First-principles data

Formula; Symmetry; System; Method; Remark; Result; experiment
CuAl2-type AgIn₂; -; [001] axis strained uniaxially by +1.5%; SCAN+rVV10; -; mean density of states in a window of roughly ±0.2 eV centred on E_F 0.375 states/eV per atom; -
BaSrFe₄O₈; P-31m; -; r2SCAN; not the ground state; "a 5.478 Å; lattice constant c 8.137 Å; ρ 4.526 g/cm^3; average nearest-neighbor distance ⟨d_NN⟩ 1.999 Å"; a = 5.445, c = 8.102 Å (trigonal, XRD Rietveld refinement)
Cu₂NiSn; P4/mmm; -; HSE06; -; bulk modulus B_0 132 GPa; -
AlGa₃S₄Br₄; Cm; using the AlGa₃S₄I₄ cell parameters; HSE06+D3; -; computed bandgap energy 3.58 eV; -
TaIrNi₂; P4/mmm; -; SevenNet-l3i5 (machine-learned potential); -; formation energy -0.43 eV atom⁻¹; -
epsilon-bismuth oxide; -; biaxially strained by -3.6% in the (001) plane; HSE06; -; computed smallest direct gap 2.959 eV; unstrained Bi2O3 (β, tetragonal, P-421c): band gap 2.58 eV
Li₄CuBr₅; R3m; -; r2SCAN; -; formation energy -1.57 eV atom⁻¹; -
niobium monotelluride; P6₃/mmc; -; PET-OMAD-S (machine-learned potential); -; bulk modulus B_0 124 GPa; -
Lu₂TaNbO₈; P2; -; r2SCAN; -; formation energy -3.51 eV atom⁻¹; -
aluminum diboride; P6/mmm; -; PBEsol; -; "a 3.001 Å; lattice constant c 3.257 Å; ρ 3.177 g/cm^3; average nearest-neighbor distance ⟨d_NN⟩ 1.948 Å"; a = 3.005, c = 3.25 Å (hexagonal), density 3.19 g/cm³ (hexagonal, X-ray)
Ta2Cr2AlC3; P63/mmc; +0.5% biaxial strain in the (0001) plane; r2SCAN; -; "mean density of states in a window of roughly ±0.4 eV centred on E_F 0.237 states/eV per atom; spin polarization near E_F -2.31 %; largest on-site spin moment 1.722 μ_B"; -
Fe₂Co₂Si; R-3m; using the Fe₂Co₂Al cell parameters; HSE06; -; "mean density of states in a window of roughly ±0.2 eV centred on E_F 0.344 states/eV per atom; spin polarization near E_F -30.99 %; largest on-site spin moment 3.030 μ_B"; -
SrHfF₆; R-3; -; PET-MAD-S 1.6 (machine-learned potential); -; formation energy -4.15 eV atom⁻¹; -
cubic perovskite potassium tantalate; -; biaxially strained by -1% in the (110) plane; HSE06; -; "computed smallest direct gap 4.127 eV; strain energy per atom 3.723 meV/atom; average in-plane stress (tensile positive) -4.485 GPa"; unstrained KTaO3 (Pm-3m): smallest direct gap 4.35 eV (single crystal, spectroscopic ellipsometry)
SbAs₅S₃Se₆; Cm; [100] axis strained uniaxially by -3%; HSE06+D3(BJ); -; computed bandgap energy 0.90 eV; -
C₅Cl₃MnO₅Sn; P2₁/c; -; HSE06; -; conduction-band effective mass 1.72 m₀; -
hydrogen fluoride; Fm-3m; P = 1.5 GPa; LDA; -; median energy of optical excitations 7.819 eV; -
Y₂Nb₂CSi₂; C2/m; -; PET-OMat-S (machine-learned potential); -; "VRH shear modulus G 60.50 GPa; polycrystalline Young's modulus (Hill) 155.6 GPa; isotropic Poisson ratio (VRH) 0.286; v_L (polycrystal) 6.094 km/s; polycrystalline shear wave velocity 3.336 km/s; Debye characteristic temperature from elastic data 416.2 K"; -
Ba₃PbO₄; Cmmm; -; LDA; -; "lowest Γ-point phonon frequency excluding acoustic modes (imaginary reported as negative) -137.1 1/cm; orientationally averaged electronic relative permittivity ε_r,∞ 5.345; long-wavelength refractive index n_∞ averaged over polarisation directions 2.312"; -
Pt₂VS₆; C2/m; using the Pt₂TaS₆ cell parameters; LDA; -; "mean density of states in a window of roughly ±0.2 eV centred on E_F 0.495 states/eV per atom; spin polarization near E_F 94.27 %; largest on-site spin moment 1.088 μ_B"; -
SnPt₄S₃Se₇; P3m1; -; r2SCAN+D3(BJ); -; volume 21.2 A^3/atom; -
CaInCuS₃; Cmcm; -; MACE-MPA-0 (machine-learned potential); -; formation energy -0.92 eV atom⁻¹; -
Ti3Cu2NiGa2Al; Amm2; -; PBEsol; -; volume 13.9 A^3/atom; -
TaC2; P6/mmm; -; r2SCAN; -; "mean density of states in a window of roughly ±0.2 eV centred on E_F 0.428 states/eV per atom; average v_F 8.127 10⁵ m/s"; -